DFT results

Within HSE06+D3(BJ), monoclinic P₂Se (P2₁/m) (+1.5% (001) biaxial strain, out-of-plane dimension fixed) is found to have a calculated energy gap of 0.51 eV.

Within GGA-PBEsol, hexagonal Au₃Ni₂In intermetallic (P-6m2) (remark: without LO-TO splitting) is found to have a highest-frequency Γ mode without LO–TO splitting of 251 1/cm.

Within HISS, CdCuAg4 (C2/m) (remark: without LO-TO splitting) is found to have a highest-frequency Γ mode without LO–TO splitting of 167 1/cm.

TaNbN (P4/nmm) was studied in LDA, where its N(E) within ~0.2 eV of E_F equals 0.540 states/eV per atom, its Hill shear modulus equals 123.0 GPa, its Young's modulus (Voigt–Reuss–Hill average) equals 322.7 GPa, its elastic constant C11 equals 477.7 GPa, its elastic constant C12 equals 198.1 GPa and its elastic constant C13 equals 193.9 GPa.

trigonal magnesium zinc arsenide (Mg₂ZnAs₂) (P3m1) was studied in r²SCAN, where its lattice parameter a equals 4.140 Å, its unit cell dimension c equals 6.743 Å, its crystal density equals 4.377 g/cc and its mean nearest-neighbour distance equals 2.608 Å.

Within HLE17, tetragonal copper mercury aluminum telluride (CuHg₂AlTe₄) (I-42m) is found to have a calculated min. direct gap of 0.629 eV.

Within MACE-MPA-0 (machine-learned potential), monoclinic cesium potassium tin oxide (CsKSn₂O₃) (C2) is found to have a formation energy per atom of -1.55 eV/atom.

orthorhombic Mn₂FePd intermetallic (Pmm2) (at p = 4 GPa) was studied in r²SCAN (remark: doubtful: the cells may be in different spin or electronic states, so their differences needn't come from the stated change; without LO-TO splitting), where its highest-frequency Γ mode without LO–TO splitting equals 291 1/cm.

Within Tersoff (force field), zincite (ZnO) (-1.5% isotropic strain within the (10-10) plane) is found to have an atomic volume of 11.7 Å³ per atom. Experimentally, unstrained ZnO (P63mc) has a volume of 11.90 Å³/atom (293 K, diffraction).

Within r2SCAN+D3(BJ)-ATM, tetragonal CuIn₂AsTe₂ (I-4m2) is found to have a formation energy per atom of -0.35 eV/atom.

Within GGA-PBEsol, tetragonal Ti₃Fe₂Ga intermetallic (P4/mmm) is found to have a N(E) within ~0.2 eV of E_F of 0.675 states/eV per atom, a Hill shear modulus of 72.28 GPa, a Young's modulus (Voigt–Reuss–Hill average) of 190.1 GPa, an elastic constant C11 of 303.2 GPa, an elastic constant C12 of 82.18 GPa and an elastic constant C13 of 145.3 GPa.

Within HSE, trigonal La₂O₂Se (P-3m1) (at p = 1 GPa) is found to have an atomic volume of 20.4 Å³ per atom. In the lab, La2O2Se (P-3m1) at ambient pressure shows a volume of 20.44 Å³/atom (diffraction).

Within MS-B86bl, monoclinic K₂MgGeSeS₃ (Cm) is found to have a hole effective mass (harmonic mean over directions) of 1.036 m₀ and a formation energy referenced to the I-42m phases of K₂MgGeSe₄ and K₂MgGeS₄ of 2.625 meV/atom.

Within HSE, tetragonal RuPb₂ intermetallic (I4/mcm) (at p = 1.5 GPa) is found to have a N(E) within ~0.2 eV of E_F of 0.509 states/eV per atom.

monoclinic In₃Al₃AsN₄Sb (Cm) was studied in HSE, where its calculated energy gap equals 0.00 eV.

Within MACE-MPA-0 (machine-learned potential), orthorhombic Ti₂MoNi intermetallic (Cmmm) is found to have an atomic volume of 14.8 Å³ per atom.

Within r2SCAN+D3(BJ), trigonal Hf₂Se₃Te (P3m1) is found to have a lowest q = 0 optical phonon frequency ν_opt (minus sign if imaginary) of 19.99 1/cm.

Within r2SCAN+rVV10, orthorhombic scandium gold telluride (ScAuTe₃) (Cmc2₁) is found to have a N(E) within ~0.2 eV of E_F of 0.463 states/eV per atom.

Within r²SCAN, orthorhombic Sc₄PAs₃ (Cmmm) (under uniaxial strain of -1.5% in the [010] direction) is found to have an atomic volume of 19.9 Å³ per atom.

Within r²SCAN, orthorhombic Al₃B₂As₅ (Imm2) (remark: without LO-TO splitting) is found to have a highest-frequency Γ mode without LO–TO splitting of 599 1/cm.

tetragonal HfTiNbGa intermetallic (P4mm) was studied in HSE, where its calculated energy gap equals 0.00 eV.

trigonal yttrium silver selenide (YAgSe₂) (P3m1) was studied in PET-MAD-S 1.6+D3(BJ) (machine-learned potential), where its atomic volume equals 25.9 Å³ per atom.

Within LDA, tetragonal TiNiCu intermetallic (I4mm) is found to have a N(E) within ~0.2 eV of E_F of 0.493 states/eV per atom, a ⟨v_F⟩ of 3.470 10⁵ m/s, an orientationally averaged unscreened plasma frequency of 3.870 eV, a free-carrier plasma energy in the ab plane of 4.081 eV, an intraband plasma energy for polarisation parallel to the c axis of 3.411 eV and a directionally averaged resistivity–mean free path product of 13.22 10⁻¹⁶ Ω m².

tetragonal CoSc₂ intermetallic (I4/mcm) was studied in GGA-PBEsol (remark: without LO-TO splitting), where its highest-frequency Γ mode without LO–TO splitting equals 253 1/cm.

Within LDA, orthorhombic YNi₂GeSb (Fmm2) is found to have a N(E) within ~0.4 eV of E_F of 0.538 states/eV per atom.

Within optB86b-vdW, Bi2Sb2S2Te3Se (Cm) (remark: doubtful: it includes the strain energy of another functional's geometry) is found to have a formation energy per atom of -0.26 eV/atom.

Within r²SCAN, triclinic CaGe₂O₅ (-2% isotropic strain within the (100) plane) is found to have a lowest q = 0 optical phonon frequency ν_opt (minus sign if imaginary) of 105.3 1/cm.

Within GGA-PBEsol, cubic antiperovskite Mg₃NSb (-1.6% isotropic strain within the (001) plane) is found to have a strain energy per atom of 4.686 meV/atom and an avg. in-plane stress (+ = tension) of -2.933 GPa.

CdHg2Zn2S5 (R3m) was studied in r²SCAN, where its hole effective mass (harmonic mean over directions) equals 0.281 m₀.

Within GGA-PBEsol, tetragonal LaPdGe₂Si (I4mm) (+1% isotropic strain within the (100) plane) is found to have a lowest q = 0 optical phonon frequency ν_opt (minus sign if imaginary) of 93.79 1/cm.

rhombohedral gallium aluminum nitride (GaAlN₂) (R-3m) (under uniaxial strain of +0.8% in the [11-20] direction) was studied in HSE03, where its calculated energy gap equals 3.36 eV.

Within BEEF-vdW, monoclinic yttrium hafnium zirconium phosphide (Y₃Hf₂ZrP₆) (C2/m) is found to have a formation energy per atom of -1.47 eV/atom.